Calculated properties

PBE+U gives SrMgFeF6 (P-31c) a ΔE$_{f}$ of -3.56 eV/atom.

GW (G0W0 from PBE) gives lithium hexafluoroniobate (R-3, No. 148) a theoretical band gap of 9.61 eV.

Experiment gives AlN (P63mc) a shear modulus of 131 GPa (ceramic, average over several tests, plate impact tests) and a Young's modulus of 345 GPa (298 K). PBEsol gives aluminum nitride (Pa-3, No. 205) a hole effective mass (harmonic mean over directions) of 0.761 m₀, a G$_{VRH}$ of 116.0 GPa, a Young's modulus E in the Hill approximation of 289.2 GPa, an elastic stiffness constant C$_{11}$ of 381.0 GPa and an elastic stiffness constant C$_{12}$ of 94.45 GPa.

PBE predicts that Si$_{4}$Ge$_{3}$ (C2/m, No. 12) has a DOS near E$_{F}$ (about ±0.2 eV) of 0.330 states/eV per atom.

HSE06 gives ordered Si$_{0.5}$Ge$_{0.5}$ (P-3m1, No. 164) (+1.2% biaxial strain in the (0001) plane) a theoretical E$_{g}$^dir of 0.793 eV.

SevenNet-0 (machine-learned potential) predicts that TaVN2 (P-6) (-0.75% uniaxial strain along [1-100]) has an energy relative to the unstrained structure of 0.086 meV per atom and a σ$_{uniaxial}$ (tensile > 0) of -0.448 GPa.

PBEsol predicts that ScInSe$_{3}$ (P6$_{3}$/mmc, No. 194) (remark: without LO-TO splitting) has a highest-frequency Γ mode without LO–TO splitting of 311 cm⁻¹.

MACE-MPA-0 (machine-learned potential) gives Pb$_{3}$SnTe$_{4}$ (Pm-3m, No. 221) a bulk modulus K of 38 GPa.

PBEsol predicts that CoRuSi2 (P4mm) (at 12 GPa) has a volume per atom of 11.5 Å³/atom.

PBE gives Ni$_{4}$Co$_{3}$Fe$_{3}$ (P4mm, No. 99) (-1% uniaxial strain along [001]) a DOS near E$_{F}$ (about ±0.2 eV) of 0.823 states/eV per atom, a degree of spin polarisation around E$_{F}$ of -59.38 %, a maximum local spin moment of 2.646 Bohr magnetons, an energy relative to the unstrained structure of 0.738 meV per atom and a σ$_{uniaxial}$ (tensile > 0) of -1.940 GPa.

r2SCAN gives Ta$_{2}$Zn$_{2}$O$_{7}$ (Fd-3m, No. 227) (remark: doubtful: it includes the strain energy of another functional's geometry) a ΔE$_{f}$ of -2.41 eV/atom.

r2SCAN gives Al$_{2}$Ag$_{2}$CoTi (Amm2, No. 38) (remark: doubtful: it includes the strain energy of another functional's geometry) a ΔE$_{f}$ of -0.05 eV/atom.

PBEsol predicts that CuGaCd (Pmmm) has a ΔE$_{f}$ of 0.01 eV/atom.

PW91 predicts that ordered CdTe$_{0.5}$Se$_{0.5}$ (P-4m2, No. 115) (-4.5% biaxial strain in the (001) plane) has an energy relative to the unstrained structure of 18.34 meV per atom and a direction-averaged in-plane stress σ$_{ip}$ (positive for tension) of -2.049 GPa.

PBEsol gives Nb$_{2}$Ta$_{4}$N$_{3}$ (C2/m, No. 12) a volume per atom of 13.1 Å³/atom.

As measured, GeTe (Fm-3m) has a volume of 26.81 Å³/atom (diffraction). PW91 gives cubic germanium telluride a volume per atom of 27.2 Å³/atom.

In the lab, HfO2 (monoclinic, P21/c) shows a smallest direct gap of 5.61 eV (powder, 300 K, diffuse reflectance). rSCAN predicts that cubic HfO2 (Fm-3m) has a theoretical E$_{g}$^dir of 4.348 eV.

PBE predicts that In$_{3}$GaZn$_{2}$O$_{8}$ (Cm, No. 8) has a mean radius of the first coordination shell around the indium site of 2.195 Å.

LDA predicts that HgSnSTe (Pmm2, No. 25) (remark: without LO-TO splitting) has a highest-frequency Γ mode without LO–TO splitting of 211 cm⁻¹.

optB88-vdW predicts that TaYBr$_{7}$Cl (P1, No. 1) has a theoretical band gap of 1.30 eV.

r2SCAN+rVV10+SOC gives CdPbSeTe (R3m, No. 160) a ΔE$_{f}$ of -0.27 eV/atom.

LDA gives ordered Ga$_{0.5}$Al$_{0.5}$N (P4/mmm, No. 123) (-1% uniaxial strain along [001]) an energy relative to the unstrained structure of 0.895 meV per atom and a σ$_{uniaxial}$ (tensile > 0) of -3.334 GPa.

PBEsol gives NaCl-type lanthanum monotelluride a DOS near E$_{F}$ (about ±0.2 eV) of 0.678 states/eV per atom and a mean carrier speed at the Fermi energy of 6.548 10⁵ m/s.

PBE gives SnSi7C8 (P3m1) (-0.8% biaxial strain in the (0001) plane) a theoretical band gap of 0.77 eV.